{"formula": "trigonal Fe₂O", "sg": "P3̄m1", "xc": "mBEEF", "magnetic moment per atom [μ_B/atom]": 2.3}
{"formula": "tetragonal Co₈Ru", "sg": "I4/mmm", "xc": "HSE06", "magnetic moment per atom [μ_B/atom]": 1.9}
{"formula": "tetragonal Co₂Fe₃Mn₃Ni₂", "sg": "P4mm", "case": "-2.25% biaxial strain in the (001) plane, other dimensions held", "xc": "SOGGA", "remark": "doubtful", "magnetic moment per atom [μ_B/atom]": 0.7}
{"formula": "hexagonal CuNi₅", "sg": "P6̄m2", "xc": "HISS", "magnetic moment per atom [μ_B/atom]": 0.7}
{"formula": "CoRu2Sb", "sg": "Fm-3m", "xc": "r2SCAN-L", "magnetic moment per atom [μ_B/atom]": 0.5}
{"formula": "orthorhombic Fe₄MnPt₃", "sg": "Pmm2", "case": "on the lattice of MnFe4Ni3", "xc": "HSEsol", "remark": "doubtful: the cell isn't fully relaxed", "magnetic moment per atom [μ_B/atom]": 2.2}
{"formula": "rhombohedral CuNiO₂", "sg": "R3̄m", "case": "on the lattice of CuFeO2", "xc": "MS0", "remark": "doubtful: a control may not isolate what it is meant to, or may not be quite as described", "magnetic moment per atom [μ_B/atom]": 0.2}
{"formula": "MnZnCu2Te4", "sg": "P-42m", "xc": "PBEsol", "remark": "not the ground state", "magnetic moment per atom [μ_B/atom]": 0.0}
{"formula": "cubic ordered Hf₀.₂₅Zr₀.₇₅CoNiIn", "sg": "P4̄3m", "xc": "PBEsol", "magnetic moment per atom [μ_B/atom]": 0.2}
{"formula": "Fe3Ni7", "sg": "C2/m", "case": "+4.5% biaxial strain in the (001) plane", "xc": "r2SCAN+rVV10", "magnetic moment per atom [μ_B/atom]": 1.5, "expt.": "unstrained Fe0.3Ni0.7 (alloy, Fm-3m): saturation moment per atom 1.26 μB (magnetisation)"}
{"formula": "TaW6Co", "sg": "P4/mmm", "xc": "r2SCAN", "magnetic moment per atom [μ_B/atom]": 0.3}
{"formula": "trigonal Mn₂SrTe₃", "sg": "P3̄m1", "xc": "LDA (VWN)", "remark": "not the ground state", "magnetic moment per atom [μ_B/atom]": 1.6}
{"formula": "monoclinic Li₇Mn₅O₁₂", "sg": "P2/m", "case": "-1% biaxial strain in the (100) plane", "xc": "OFR2", "magnetic moment per atom [μ_B/atom]": 0.5}
{"formula": "rhombohedral Fe₃Sn₂", "sg": "R3̄m", "case": "+3% biaxial strain in the (0001) plane, other dimensions held", "xc": "r2SCAN", "magnetic moment per atom [μ_B/atom]": 1.4, "expt.": "Fe3Sn2 (R-3m): net moment 1.26 μB/atom (roughly, at 5 K, by magnetometry, on a single crystal)"}
{"formula": "tetragonal nickel oxide (NiO)", "sg": "I4/mmm", "xc": "SCAN", "remark": "not the ground state", "magnetic moment per atom [μ_B/atom]": 1.0}
{"formula": "rhombohedral Br₆ScTi", "sg": "R3̄", "xc": "optB88-vdW", "magnetic moment per atom [μ_B/atom]": 0.1}